DFT results

At the r2SCAN meta-GGA level, ordered Na0.5Li0.5CuO (space group Immm) shows a calculated smallest direct gap of 1.854 eV.

At the PW91 level, LaZnPO (space group P4/nmm) (biaxially strained by +1% in the (100) plane) (remark: without LO-TO splitting) shows a top optical phonon of 455 cm⁻¹.

At the r2SCAN meta-GGA level, GeO2 (space group I41/amd) shows a calculated band gap of 2.6 eV. Experiment gives GeO2 (rutile, P42/mnm) a band gap of 4.6 eV (single crystal, spectroscopic ellipsometry).

According to DFT (PBEsol), HfV3O8 (space group Pmmm) (biaxially strained by +3% in the (001) plane) has a volume of 11 Å³ per atom.